We ran RS-DDH on a S<sub>F</sub> center (site 1 of 3) in NiBF<sub>5</sub> (space group No. 15) (1/20 substitution) (remark: not the ground state) and found that its calculated largest eigenvalue gap in the neighborhood of the Fermi level is 4.776 eV, its calculated E<sub>gap</sub> (HOMO-LUMO) is 4.776 eV, its total magnetization of the cell is 9 Bohr magnetons and its maximum site-projected spin moment is 1.817 Bohr magnetons.
We ran SG4 on a Se<sub>P</sub> center (site 4 of 8) in ordered In<sub>0.75</sub>Ga<sub>0.25</sub>P (space group No. 160) (1/24 substitution) and found that its calculated largest eigenvalue gap in the neighborhood of the Fermi level is 0.391 eV and its calculated E<sub>gap</sub> (HOMO-LUMO) is 0.000 eV. When In0.75Ga0.25P (P63mc) is measured, the band gap is 1.6 eV (nanostructure, 10 K, photoluminescence assigned to band-to-band emission).